Calculations on SnZrTe10 (Amm2, orthorhombic) with r2SCAN+rVV10 yield a DOS near E_F (about ±0.4 eV) of 0.355 states/eV per atom.

Calculations on ordered As2Te1.5S1.5 (Cm, monoclinic) (+2.4% biaxial strain in the (001) plane) with DD-r2SCANH yield a calculated E_g of 0.94 eV.

With r2SCAN, we obtain for FeBi3O7 (C2221) (remark: not the ground state) an enthalpy of formation of -1.25 eV per atom.

Calculations on ZnHg3Cd2S6 (Cm, monoclinic) (at 8 GPa) with r2SCAN yield a largest Cd–ligand distance in the first coordination shell of 2.487 Å and a volumetric change of -10.95 %.

Calculations on Ta5S8 (C2/m, monoclinic) (+2.4% biaxial strain in the (100) plane) with LDA yield a DOS near E_F (about ±0.4 eV) of 0.412 states/eV per atom.

With TM, we obtain for IrTiGe (P-62m, hexagonal) a DOS near E_F (about ±0.2 eV) of 0.684 states/eV per atom and a total-energy difference E − E_Pnma of 15.89 meV per atom.

In experiments on SeO3 (P-421c) at ambient pressure, the volume is 15.32 Å³/atom (diffraction). Calculations on SeO3 (P-421c) (at 4 GPa) with r2SCAN+D3(BJ) yield a V/N of 12.7 Å3/atom.

Calculations on Lu2CCl2 (P-3m1, trigonal) (on the lattice of Sc2CCl2) with rVV10 yield a nearest-neighbor distance averaged over all atoms of 2.499 Å and an average of the 6 shortest interatomic distances from the Lu site of 2.527 Å.

Calculations on Cr3GaC2 (P63/mmc) (+1% uniaxial strain along [11-20]) with HSEsol yield a magnetic moment per atom of 1.03 μB per atom.

When NiNb2O6 (Pbcn) is measured, the volume is 11.09 Å³/atom (diffraction). Calculations on NiNb2O6 (nickel(II) niobate) (P4_2/mnm, tetragonal) with PBEsol yield a V/N of 11.1 Å3/atom.

Calculations on ordered Sc3Mg0.5Zn0.5O (Fm-3m, cubic) with HSE06 yield a V/N of 17.2 Å3/atom.

With EAM (force field), we obtain for AlCu4Co2 (C2/m, monoclinic) (-1% biaxial strain in the (001) plane) (remark: doubtful: it relaxed to a cell whose proportions differ from the given one's by over 8%) a V/N of 12.1 Å3/atom.

With SCAN+rVV10, we obtain for Sn3Ge3Se5Te (P3m1, trigonal) an enthalpy of formation of -0.25 eV per atom.

Calculations on GaZnSbS (R3m, rhombohedral) with HSE06 yield a calculated E_g of 0.63 eV.

Experiment gives CoPdO2 (R-3m) a = 2.83, c = 17.743 Å (delafossite). With r2SCAN, we obtain for delafossite CoPdO2 a unit-cell parameter a of 2.825 Å, a c lattice constant of 17.75 Å, a theoretical density of 8.009 g/cc, a nearest-neighbor distance averaged over all atoms of 1.919 Å, a shortest center-to-vertex distance in the Co coordination polyhedron of 1.892 Å and a largest Co–ligand distance in the first coordination shell of 1.892 Å.

With N12, we obtain for Pb3Cd3S2Se4 (P3m1, trigonal) a V/N of 31.9 Å3/atom.

Calculations on Co3Pt2Fe3 (P-4m2, tetragonal) with r2SCAN yield a theoretical density of 12.10 g/cc, a nearest-neighbor distance averaged over all atoms of 2.578 Å, a unit-cell parameter a of 3.645 Å, a c lattice constant of 7.588 Å and an average of the 12 shortest interatomic distances from the Co site of 2.605 Å.

With PBEsol, we obtain for Hf2GaRbO6 (P4/mmm, tetragonal) a bulk elastic modulus of 155 GPa.

Calculations on ordered W0.25Mo0.75S0.5Te1.5 (Imm2, orthorhombic) (+1.5% biaxial strain in the (010) plane) with MS2 yield a calculated E_g (direct) of 0.439 eV.

Calculations on Zn4O3S (I-42m) (-0.8% uniaxial strain along [110]) with HSE06 yield a unit-cell parameter a of 4.796 Å, a c lattice constant of 9.503 Å, a theoretical density of 5.191 g/cc, a nearest-neighbor distance averaged over all atoms of 2.035 Å, a shortest center-to-vertex distance in the O coordination polyhedron of 1.993 Å and a largest O–ligand distance in the first coordination shell of 2.021 Å.

Calculations on C4H20Cl6Ir2O6 (P-1, triclinic) (at 4 GPa) with DD-RSH-CAM yield a calculated E_g (direct) of 6.008 eV.

Calculations on C4H12I4N2 (P-1, triclinic) (at 9 GPa) with r2SCAN+D3(BJ) yield a directionally averaged hole effective mass (harmonic mean) of 1.211 m_e.

Calculations on TiMoCN (P4/mmm) (on the lattice of TiZrCN) with LDA yield a DOS near E_F (about ±0.2 eV) of 0.583 states/eV per atom and a Fermi-surface average of v_F of 5.528 10⁵ m/s.

With EAM (force field), we obtain for Co5Ni (Cmmm) (remark: without LO-TO splitting) a top zone-centre optical mode of 316 1/cm.